Simulation summary

DFT (PBE) predicts that TaNbN2 in P-6m2 (remark: without LO-TO splitting) has a top zone-centre optical mode of 639 cm-1.
HSE06@PBE predicts that a (11-20)-oriented surface of B2NP in P3m1, #156 (5.8 Å thick film) has a calculated bandgap of 1.61 eV.
DFT (PBEsol) gives a neutral As antisite on the Ga site (AsGa) in Ga4As3P in P-43m, #215 (32-site supercell) an average outward breathing displacement of the defect's nearest neighbours of 0.133 angstrom and a largest displacement of a host atom of 0.218 angstrom.
DFT (PBEsol) predicts that a Ge-on-P substitution (GeP) (site 2 of 2) in In2Ga2P3As in Pmm2, #25 (8.33% Ge doping) has a cell parameter a of 4.046 angstrom, a b-axis lattice constant of 8.028 angstrom, a length of lattice vector c of 5.768 angstrom, an avg. dopant–NN distance (4 neighbors) of 2.496 angstrom and a volume change per atom of 0.752 %.
MACE-MPA-0 (machine-learned potential) gives Co2PdNi2 in I4mm an incompressibility of 200 GPa.
DFT (r2SCAN) predicts that the neutral O vacancy (VO) (site 2 of 3) in magnesium zinc oxide Mg5ZnO6 in P31m, #157 (36-atom cell, chemical potentials of the pure elements) has an E_form of 6.82 eV.
DFT (PBE) gives the neutral Ga vacancy (VGa) in copper gallium aluminum oxide Cu2GaAlO4 in P2/m, #10 (32-site supercell) an average outward breathing displacement of the defect's nearest neighbours of 0.172 angstrom and a largest displacement of a host atom of 0.208 angstrom.
optB88-vdW gives a two-dimensional crystal of zinc titanium antimonide ZnTiSb2 in R3m, #160 (4-layer stack) (remark: doubtful: so small a gap may close between the k-points) a calculated bandgap of 0.04 eV.
DFT-LDA gives a (0001) film of Pb (about 15 Å thick, with Sn for the outermost Pb) a DOS within ~0.2 eV of EF of 0.649 states/eV per atom.
DFT (PBE) predicts that Nb2AsP in Imm2 (remark: doubtful) has a DOS within ~0.2 eV of EF of 0.171 states/eV per atom and an avg. Fermi velocity vF of 3.119 10⁵ m/s.
DFT (r2SCAN) predicts that the (100) surface of Au2InSn in Pmn21 (4.0 Å film) (remark: doubtful) has a DOS within ~0.2 eV of EF of 0.337 states/eV per atom.
PBE+D4 predicts that a neutral Al antisite on the In site (AlIn) (site 1 of 2) in indium aluminum gallium nitride In3Al2GaN6 in Cm, #8 (36-atom cell, chemical potentials of the pure elements) (remark: doubtful: it includes the strain energy of another functional's geometry) has an E_form of -3.46 eV.
DFT (PBE) predicts that LiGaSeS in Cm, #8 has a mixing enthalpy with respect to R3m LiGaS2 and R3m LiGaSe2 of 5.093 meV atom⁻¹.
hybrid DFT (HSE06) gives the neutral C vacancy (VC) (site 2 of 2) in 4H-carborundum in P63mc, #186 (72-site supercell) (remark: doubtful) a total magnetization of the cell of 0.500 μB and a maximum local spin moment of 0.060 μB.
DFT (PBE) gives SnSi2C3 in P3m1, #156 a cell parameter a of 3.266 angstrom and a length of lattice vector c of 8.061 angstrom.
r²SCAN+rVV10 gives a (100)-oriented surface of lithium iron arsenide in P4/nmm, #129 (3.7 Å thick film) (remark: doubtful: it includes the strain energy of another functional's geometry) a surface energy of 1.57 J/m².
PW91 gives a (10-10)-oriented surface of ruthenium metal (7.1 Å thick film) a work function Φ of 4.95 eV. When it is measured, the work function is 4.6 eV (single crystal, (10-10) face, recommended from several methods).
WC predicts that BAlNP in R3m has a calculated bandgap of 0.66 eV.
MACE-MPA-0 (machine-learned potential) gives a (11-20)-oriented surface of ferroelectric LN (5.1 Å thick film) a surface energy of 0.80 J/m².
MACE-MPA-0 (machine-learned potential) gives a (110)-oriented surface of Zn-Pb compound ZnPb in Pm-3m, #221 (15.5 Å thick film) a surface energy of 0.30 J/m².
DFT (PBE) predicts that a neutral Ga interstitial (Ga_i) in Mn-Ga compound MnGa4 in Im-3m, #229 (30-site supercell) has a DOS within ~0.4 eV of EF of 0.403 states/eV per atom, a spin polarization near EF of 4.75 %, a total magnetization of the cell of 0.724 μB and a maximum local spin moment of 1.571 μB.
DFT (PBE) gives Si substituting for Al in Mn2AlAs in P21 (25% Si) (remark: doubtful: the average over energy may be far from the value at the Fermi level itself, and can even change the other way) a DOS within ~0.4 eV of EF of 0.669 states/eV per atom and a spin polarization near EF of -16.09 %.
WC predicts that elemental silicon has an atomic volume of 20.1 Å^3/atom. When it is measured, the volume is 20.02 Å³/atom (298 K, diffraction).
PBE+D3(BJ) predicts that a sheet of hexagonal GaTe in P63/mmc (2 layers) has a conduction band minimum below the vacuum level of 4.06 eV.
DFT (PBE) gives C substituting for N (next to 3 Hf and 3 Zr) in HfZrN2 in C2/m (12.5% C) a DOS within ~0.4 eV of EF of 0.292 states/eV per atom.
PW91 predicts that the neutral Li interstitial (Li_i) in CuPt-type Ga2AsSb (52-atom cell, chemical potentials of the pure elements) (remark: doubtful: it includes the strain energy of another functional's geometry) has an E_form of -0.05 eV.
DFT-LDA predicts that the (100) surface of BaCuNiAs2 in I-4m2 (4.2 Å film) has a DOS within ~0.2 eV of EF of 0.601 states/eV per atom.
DFT (PBEsol) gives the hafnium zirconium titanium oxide Hf2ZrTiO8 in I-4, #82 a mass per unit volume of 7.991 g/cm³, an avg. NN distance rNN of 1.974 angstrom, a cell parameter a of 5.009 angstrom, a length of lattice vector c of 10.34 angstrom and an average distance d_avg from Ti to the 4 nearest atoms of 1.856 angstrom.
DFT (PBE) predicts that the neutral Ir vacancy (VIr) (14-fold site) in magnesium iridium gallium antimonide Mg2Ir4GaSb in R-3m, #166 (32-atom cell, chemical potentials of the pure elements) has an E_form of -0.49 eV.
r²SCAN+D3(BJ) predicts that a (10-10)-oriented surface of magnesium tin sulfide Mg2SnS3 in P-3m1, #164 (16.4 Å thick film) has a surface energy of 0.87 J/m².
DFT (PBE) gives a (001)-oriented surface of rock-salt hafnium monocarbide in Fm-3m, #225 (11.4 Å thick film) a work function Φ of 3.92 eV. As measured, HfC (Fm-3m) has a work function of 3.4 eV.
DFT (PBEsol) predicts that the neutral Sb vacancy (VSb) in palladium indium antimonide Pd2InSb in P4/mmm, #123 (32-site supercell) has a DOS within ~0.4 eV of EF of 0.398 states/eV per atom.